Simulation summary

ordered Sr₀.₅Ca₀.₅PtGa₂ (Amm2) | DFT (r2SCAN) | bulk modulus: 64 GPa
As₂S₆Sn₃ (P3̄) | r2SCAN+rVV10 | bulk modulus: 37 GPa
Ge₃W₅ (I4/mcm) | DFT (r2SCAN) | bulk modulus: 256 GPa
CsCoCl₃ (cesium trichlorocobaltate(II)) (P6₃/mmc) | r2SCAN+U+rVV10 | bulk modulus: 22 GPa
LaN (lanthanum mononitride) (Pmmn) | DFT (r2SCAN) | bulk modulus: 121 GPa; vs lab value: LaN (rocksalt (B1), Fm-3m): bulk modulus = 135 GPa (powder, 300 K, high-pressure XRD)
Al₂CaMgPt₂ (P3̄m1) | DFT (r2SCAN) | bulk modulus: 80 GPa
AsSb₂TeY₄ (P2/m) | r2SCAN+rVV10 | bulk modulus: 71 GPa
Al₈Rh₂Ru (Immm) | DFT (r2SCAN) | bulk modulus: 150 GPa
O₅Ti₄ (I4/m) | r2SCAN+U | bulk modulus: 180 GPa
CrO₄Ti (P2₁/c) | r2SCAN+U | bulk modulus: 242 GPa
ordered Hf₀.₅Zr₀.₅CuSn₂ (P4mm) | DFT (r2SCAN) | bulk modulus: 103 GPa
CoNPt (R3̄m) | DFT (r2SCAN) | bulk modulus: 270 GPa